vdW-DF-cx predicts that hcp Mg (No. 194) has a lattice constant a of 3.186 Å and a lattice constant c of 5.228 Å. Measurements on Mg (P63/mmc) find a = 3.21, c = 5.21 Å (cph).

rev-vdW-DF2 predicts that FeGe(OH)6 (No. 1) has a calculated band gap of 0.2 eV.

PBE+D3 gives Ba4Ag3Ge20 (No. 223) a longitudinal speed of sound of 3.83 km/s, a transverse speed of sound of 1.94 km/s and a Debye temperature of 225 K. Measurements on it find a Debye temperature of 240 K (type-I clathrate, diffraction, single-crystal XRD ADPs).

r2SCAN+rVV10 predicts that montebrasite (LiAl(PO4)(OH)) has a cohesive energy of 5.43 eV per atom.

revTPSS gives AgTe (Pnma) (remark: it relaxed far from the starting structure) a lattice constant a of 20.125 Å, a lattice constant b of 8.798 Å and a lattice constant c of 4.434 Å. In experiments on it, a = 20.1, b = 8.882, c = 4.614 Å (diffraction, on the paper's own axes).

DD-r2SCANH gives karrooite (MgTi2O5) (No. 63) (at the r²SCAN equilibrium geometry) a calculated band gap of 5.2 eV. As measured, it has a band gap of 3.4 eV (pseudobrookite).

BLYP predicts that rock-salt CsF (Fm-3m) has an elastic constant C33 of 33.4 GPa, an elastic constant C44 of 8.3 GPa and an elastic constant C66 of 8.3 GPa. When it is measured, the C44 is 7.03 GPa (NaCl structure, single crystal, 298 K, adiabatic, ultrasonic).

HSE06 gives FeSi-type PdGa a Debye temperature of 327 K.

AM05 gives transjordanite (Ni2P) a spin moment of Ni of 0.00 μB.

RPBE predicts that rutile GeO2 has a lattice constant a of 4.537 Å and a lattice constant c of 2.915 Å. Experiment gives it a = 4.4, c = 2.87 Å (C4 (rutile) type).

LAK gives calcite-type GaBO3 (No. 167) a volume of 9 Å³/atom. In the lab, it shows a volume of 8.53 Å³/atom (100 K, diffraction).

vdW-DF-cx predicts that KEuSiS4 (No. 4) has a spin moment of Eu of 6.37 μB.

PBEsol predicts that Ti2AlN (P63/mmc) has an elastic constant C33 of 302 GPa, an elastic constant C44 of 134 GPa and an elastic constant C66 of 128 GPa.

rev-vdW-DF2 gives AlB2-type CrB2 a lattice constant a of 2.949 Å and a lattice constant c of 3.038 Å. Experiment gives it a = 2.969 Å (hexagonal).

MS2 predicts that NaBH4 (P42/nmc) (remark: in the model cell's axes, which needn't be the real crystal's) has an elastic constant C11 of 43.0 GPa, an elastic constant C12 of 7.0 GPa, an elastic constant C13 of 12.8 GPa, an elastic constant C33 of 48.6 GPa, an elastic constant C44 of 8.7 GPa and an elastic constant C66 of 8.5 GPa.

PBE gives chalcopyrite AgGaSe2 (No. 122) a volume of 26 Å³/atom. As measured, it has a volume of 24.26 Å³/atom (diffraction).

MS2 gives ZrB12 (Fm-3m) an isotropic shear modulus of 228 GPa, an isotropic Young's modulus of 522 GPa, an isotropic Poisson's ratio of 0.147, an elastic constant C11 of 478 GPa, an elastic constant C12 of 131 GPa and an elastic constant C13 of 131 GPa. Experiment gives it a C11 of 443 GPa (low-temperature measurement) and a C12 of 129 GPa (low-temperature measurement).

LDA predicts that paraelectric SbSI has an electronic permittivity of 12.1. Measurements on SbSI (phase not stated) find an electronic permittivity of 10 (along c, 295 K).

PBE predicts that AuCl3 (No. 14) (remark: it relaxed far from the starting structure) has an energy of formation of -0.3 eV/atom. Experimentally, AuCl3 (P21/c) has a formation enthalpy of -118.4 kJ/mol, or -0.3068 eV/atom (298 K).

HSE06 predicts that Cs2AgF4 (No. 64) has an energy of formation of -2.2 eV/atom.

RPBE gives hcp Tb (P63/mmc) (remark: 4f moments left out) a net moment of 0.0 μB/atom. When it is measured, the saturation moment per atom is 9.24 μB (extrapolated to 0 K).

B3LYP gives Ba3Ta2Se9 (P21/c) (remark: it relaxed far from the starting structure) a calculated least direct gap of 2.87 eV. As measured, it has a band gap of 1.6 eV (monoclinic Ba3TM2Se9 type, powder, 298 K, UV-vis diffuse reflectance).

BEEF-vdW predicts that NbF5 (No. 12) has a volume of 16 Å³/atom. Measurements on it find a volume of 14.72 Å³/atom (diffraction).

revPBE predicts that pyrite-type MnSe2 has a spin moment of Mn of 4.15 μB. Experimentally, it has an ordered moment of 5 μB (cubic, for Mn, 4.2 K).